First-principles data

PBEsol+SOC run on tetragonal Np2Rh2Sn [P4/mbm, No. 127], under uniaxial strain of +3% in the [001] direction finished: net magnetic moment = 1.12 μB/atom
TM run on hexagonal CsGdO2 [P6_3/mmc, No. 194] finished: net magnetic moment = 1.75 μB/atom
WC run on FeCo5Ga2 [I4/mmm] finished: net magnetic moment = 1.11 μB/atom
DFT (PBEsol) run on FeGaO3 [P63/mmc] finished: net magnetic moment = 0.99 μB/atom; vs experiment: FeGaO3 (orthorhombic Pc2_1n, Pna21): saturation moment per atom = 0.09 μB (ceramic, 5 K, vibrating sample magnetometry)
DFT-LDA run on tetragonal CrMnCu6 [P4/mmm, No. 123] (remark: not the ground state) finished: net magnetic moment = 0.99 μB/atom
r2SCAN meta-GGA run on orthorhombic ordered CoGe0.5Si0.5 [Pmma, No. 51] finished: net magnetic moment = 0.39 μB/atom
HSE06 hybrid DFT run on TaFe4Hg [F-43m] finished: net magnetic moment = 1.71 μB/atom
DFT (PBEsol) run on tetragonal RuCo8 [I4/mmm, No. 139], using the RuIr8 cell parameters finished: net magnetic moment = 1.84 μB/atom